Computed values

Formula  Symmetry  Case  experimental value  Method  Remark  Result
WTeO$_6$  P4mm  -  -  GGA-PBEsol  doubtful  computed smallest direct gap 1.393 eV
WHfSe$_4$  P-6m2  -  -  HSE  -  computed band gap 0.00 eV
Sc$_4$InN$_5$  Immm  -  -  r²SCAN  -  electron effective mass 0.34 m_e
rock-salt iron mononitride  -  -  -  r²SCAN  not the ground state  density of states within about 0.2 eV of the Fermi level 0.711 states/eV per atom; mean Fermi velocity 5.133 10⁵ m/s; spin polarisation near the Fermi level -32.77 %
LiAlO$_2$ (lithium aluminum oxide)  R3m  -  -  GW (G0W0 from PBEsol)  -  computed band gap 7.88 eV
Al2 Ga1 In1 Sb4  P4̄m2  [110] axis strained uniaxially by +1%  -  PET-OMAD-S+D3(BJ) (machine-learned potential)  -  energy relative to the unstrained cell 0.409 meV/atom; uniaxial stress, positive in tension 0.448 GPa
HfSiC$_2$  P6$_3$mc  -  -  RPBE  -  electron effective mass 0.50 m_e
BaBeTe$_2$  R-3m  -  -  GLLB-SC  -  hole mass (harmonic mean over directions) 0.257 m_e
ReSeTe  -  2D sheet  -  GGA-PBEsol  doubtful  work function 3.51 eV
RuFe3Sn4  R3  -  -  LDA  -  density of states at the Fermi level 0.869 states/eV per atom; spin polarisation near the Fermi level -78.90 %; largest spin moment on one atom 1.421 μB
LiB  P63/mmc  -  -  PET-OMat-S (machine-learned potential)  -  volume 10.9 Å³/atom
cubic zirconium dioxide  -  -  volume 11.34 Å³/atom (diffraction)  GGA-PBE  -  volume 11.1 Å³/atom
Li$_2$NbOsO$_6$  R-3  -  -  GGA-PBE  doubtful: it includes the strain energy of another functional's geometry  formation energy -1.93 eV/atom
ScGaN$_2$  Cm  -1.5% biaxial strain in the (001) plane  -  LDA  -  lattice constant a 11.15 Å; lattice constant b 3.303 Å; lattice constant c 7.753 Å; density 5.003 g/cm³; mean distance to the nearest neighbour 1.958 Å; shortest distance from Sc to its first shell of neighbours 2.016 Å
VN (vanadium nitride)  Fm-3m  on the lattice of NbN  -  RPBE  -  density of states within about 0.2 eV of the Fermi level 1.261 states/eV per atom; mean Fermi velocity 2.497 10⁵ m/s; spin polarisation near the Fermi level 65.11 %; largest spin moment on one atom 1.330 μB
zinc-blende GaN  F-43m  +3% uniaxial strain along [111], other dimensions held  unstrained GaN (zinc blende, F-43m): band gap 3.28 eV (direct)  HSE06@PBE  -  computed smallest direct gap 2.442 eV
CaSrHf$_2$O$_6$  Pmm2  -  -  GGA-PBE  -  electron effective mass 0.65 m_e
Li$_9$P$_2$N  R-3m  +1.5% biaxial strain in the (10-10) plane  -  GGA-PBEsol  without LO-TO splitting  highest zone-center phonon 636 cm-1
Cs$_2$PbHgBr$_6$  P4/mmm  -  -  PET-OMat-S (machine-learned potential)  -  shear modulus (Hill average) 8.11 GPa; Young's modulus (Hill average) 21.36 GPa; elastic constant C11 38.37 GPa; elastic constant C12 8.04 GPa; elastic constant C13 10.73 GPa; elastic constant C33 39.32 GPa
Pd3AlPb2Br2  Imm2  on the lattice of Pd3AlPb2I2  -  rev-vdW-DF2  doubtful: the k-mesh, or the interpolation on it, may be too coarse  density of states within about 0.2 eV of the Fermi level 0.328 states/eV per atom
Pb3HfZr2O9  P3m1  +3% biaxial strain in the (0001) plane  -  HSE06@PBE  -  computed smallest direct gap 4.030 eV
Cd$_2$SeTe  P3m1  -  -  PBE0  -  computed band gap 1.65 eV
La$_2$MnFeO$_6$  Fm-3m  -  -  r²SCAN  -  density of states within about 0.2 eV of the Fermi level 0.266 states/eV per atom; spin polarisation near the Fermi level -83.34 %; largest spin moment on one atom 3.621 μB
Hf2WMoN4  P4mm  -  -  PET-OMat-S (machine-learned potential)  -  shear modulus (Hill average) 123.4 GPa; Young's modulus (Hill average) 324.0 GPa; elastic constant C11 481.4 GPa; elastic constant C12 275.0 GPa; elastic constant C13 164.0 GPa; elastic constant C33 448.8 GPa
cubic strontium nickel molybdate  -  -  Sr2NiMoO6 (I4/m): band gap 2.1 eV (nanostructure, optical absorption)  RPBE  -  computed band gap 0.91 eV
hexagonal perovskite NaBa$_3$Ru$_2$O$_9$  -  -  -  HSE  not the ground state  magnetic moment 0.33 μB/atom
BaCaSn$_2$O$_6$  Imm2  -  -  MACE-MPA-0 (machine-learned potential)  -  volume 13.9 Å³/atom
In$_2$GaAlO$_6$  Cm  +2% biaxial strain in the (001) plane  -  GGA-PBEsol  -  computed band gap 1.37 eV
cubic aluminium fluoride  -  +2% biaxial strain in the (001) plane  -  LDA  doubtful  hole mass (harmonic mean over directions) 2.253 m_e
BaHfNi$_4$Al$_6$  P6/mmm  +2.4% biaxial strain in the (0001) plane  -  GGA-PBEsol  -  strain normal to the (0001) plane -1.973 %
CoNiSi  P3m1  on the lattice of PtNiSi  -  GGA-PBE  -  mean distance to the nearest neighbour 2.371 Å; mean distance from the Co site to its 10 nearest neighbours 2.604 Å
Ge4STeSe2  Pm  -1.5% biaxial strain in the (001) plane  -  GGA-PBEsol  -  electron effective mass 0.25 m_e